When K4Ca(CN2)3 (space group R-3m) is calculated with HSE06, the ΔE_f is -0.59 eV atom⁻¹.
We ran r²SCAN on K2NiF4-type Ca2SiO4 (space group I4/mmm) and found that its ΔE_f is -3.17 eV atom⁻¹. Experimentally, Ca2SiO4 (β (larnite), P21/c) has a formation enthalpy of -2255 kJ/mol, or -3.339 eV/atom (298.15 K).
We ran our DFT code (r²SCAN) on a crystal of GaSe grown at anion share 0.7 and a temperature of 900 °C, with zinc doping of 10^17.5 per cm³ and found that its log10 of the hole concentration in cm⁻³ is 16.94, its E_A − E_V is 0.149 eV, its log10 of the solid solubility limit in atoms/cm³ is 18.84 and its solute supersaturation Δμ is -0.489 eV.
We ran r²SCAN+rVV10 on the (10-1) facet of monoclinic La2C2Te (space group P2_1/c) and found that its surface energy γ is 0.74 J/m^2.
When CuN3 (space group Cmcm) is calculated with r²SCAN+rVV10, the ρ_calc is 3.75 g/cm3, the formation energy with respect to competing phases is 538 meV per atom and the cohesion energy is 4.13 eV atom⁻¹. In experiments on CuN3 (tetragonal, I41/a), the density is 3.26 g/cm³ (298 K).
We ran GGA-PBE on hexagonal PtSn and found that its magnetic moment per atom is 0.00 μB per atom.
When tetragonal potassium lithium telluride KLiTe (space group P4/nmm) is calculated with HSE06, the theoretical lowest direct bandgap is 3.36 eV.
When LuSF (space group P4/nmm) is calculated with r²SCAN, the mean surface energy of the equilibrium morphology is 0.67 J/m^2, the relative area of the most exposed facet family in the Wulff construction is 61 %, the flatness of the minimum-surface-energy crystal shape is 1.41, the elongation of the equilibrium morphology is 1, the Wadell sphericity of the Wulff polyhedron is 0.89 and the formation energy of a 5-nanometer particle is -3.134 eV atom⁻¹.
When orthorhombic IrB3S3 (space group Cmc2_1) is calculated with HSE06, the theoretical band-gap energy is 3.34 eV.
We ran RPBE on anti-rutile dititanium nitride (compare: elements) and found that its V_0 (RPBE) is 12.65 Å³/atom and its energy of formation E_f at the RPBE level is -1.187 eV atom⁻¹. In experiments on it, the volume is 12.37 Å³/atom (diffraction) and the formation enthalpy is -397.4 kJ/mol (handbook value quoted as experimental).
When CaHf2Pt2 (space group I4/mmm) (no spin) is calculated with r²SCAN, the average volume per atom is 20.5 Å³/atom.
When orthorhombic intermetallic NbPt3 (space group Pmmn) is calculated with r²SCAN, the theoretical band-gap energy is 0.00 eV.
We ran VASP (PBEsol) on a crystal of GaSb grown at anion share 1 and a temperature of 700 °C, with magnesium doping of 10^18.5 per cm³ and found that its log10 of the hole concentration in cm⁻³ is 19.21, its E_A − E_V is 0.0102 eV and its solute supersaturation Δμ is -0.494 eV.
We ran GGA-PBE on the (0001) facet of hexagonal tin niobium sulfide SnNbS2 (space group P6_3/mmc) and found that its surface energy γ is 0.36 J/m^2.
We ran our DFT code (PBEsol) on GaN: GaN with 1 Si added and 2 Ga removed, in charge state −2, structure 03f986 and found that its energy referenced to the starting point is -0.60 eV.
When trigonal intermetallic CsBa2Au5Sn (space group P3m1) is calculated with GGA-PBE, the ρ_calc is 8.62 g/cm3, the formation energy with respect to competing phases is 46 meV per atom, the cohesion energy is 3.13 eV atom⁻¹ and the DOS(E_F) is 0.47 per eV per atom.
We ran r²SCAN+rVV10 on tetragonal bismuth chloride oxide and found that its ρ_calc is 7.76 g/cm3, its formation energy with respect to competing phases is -121 meV per atom and its cohesion energy is 3.74 eV atom⁻¹. In experiments on it, the density is 7.72 g/cm³ (288 K).
When orthorhombic intermetallic ThPtZn (space group Pnma) is calculated with GGA-PBEsol, the theoretical band-gap energy is 0.00 eV.
When trigonal intermetallic Pt2Ag4Au3 (space group P-3m1) is calculated with r²SCAN+rVV10, the ΔE_f is -0.04 eV atom⁻¹.
When the (101) facet of tetragonal thorium ruthenium palladium antimonide Th2RuPdSb4 (space group P-4m2) is calculated with PET-MAD, the E_ads(N2, molecular) (MLIP energies and geometries) is -0.82 eV.
We ran r²SCAN on hexagonal lanthanum rhodium silicide LaRh6Si4 (space group P-6m2) and found that its ρ_calc is 8.89 g/cm3, its formation energy with respect to competing phases is -26 meV per atom, its cohesion energy is 6.05 eV atom⁻¹ and its DOS(E_F) is 0.31 per eV per atom.
When the (100) facet of tetragonal CuGeP2 (space group I-42d) is calculated with r²SCAN, the surface energy γ is 0.87 J/m^2.
When the (311) facet of cubic nickel sulfide Ni5S8 (space group F-43m) (spin-restricted) is calculated with GGA-PBE, the surface energy γ is 0.44 J/m^2.
We ran HSE (32% exact exchange) on C in Al32Ga16N48 at −2% strain and found that its formation energy relative to the unstrained binary compounds is 53 meV per cation.
When In-doped Ir (dilute limit, 300 °C) is calculated with our DFT code (LDA), the E_bind(sol–vac) is 0.289 eV, the migration barrier for solute–vacancy exchange is 0.771 eV, the impurity relaxation volume is 4.22 Å³ and the log10 solute diff. coeff. (cm2/s) is -37.20.
When the (001) facet of orthorhombic strontium nickel silicide SrNiSi (space group Pnma) (spin-restricted) is calculated with r²SCAN, the surface energy γ is 0.69 J/m^2.
We ran r²SCAN on cubic gadolinium iridium carbide Gd2Ir6C (space group Fm-3m) (remark: the magnetic order is undecided) and found that its maximum local magnetic moment is 7.00 μB, its saturation magnetic polarisation J_s is 0.00 T, its absolute DOS spin polarization at E_F is 0.0 % and its ferromagnetic stabilization energy relative to the lowest competing magnetic order is -4 meV per magnetic atom.
When monoclinic potassium zirconium selenide K2Zr3Se6 (space group C2/m) (spin-restricted) is calculated with GGA-PBE, the theoretical band-gap energy is 0.00 eV.
When orthorhombic MgGe14MoO32 (space group Cmmm) is calculated with r²SCAN+rVV10, the K_0 is 245 GPa.
We ran r²SCAN+rVV10 on orthorhombic barium zinc bromide BaZnBr4 (space group Pnna) (anion: Br) and found that its energy change on hydrolysis to give HBr is 0.43 eV per H₂O.
We ran GGA-PBE on SrNi2 (space group Fd-3m) and found that its ΔE_f is 0.01 eV atom⁻¹.
We ran r²SCAN ΔSCF with a full core hole on NC–Si–O–Si(NH)–Br dimers at +1.5% strain and found that its shift of the nitrogen 1s core level is -0.84 eV and its right-atom Si 2p core level shift is 1.70 eV.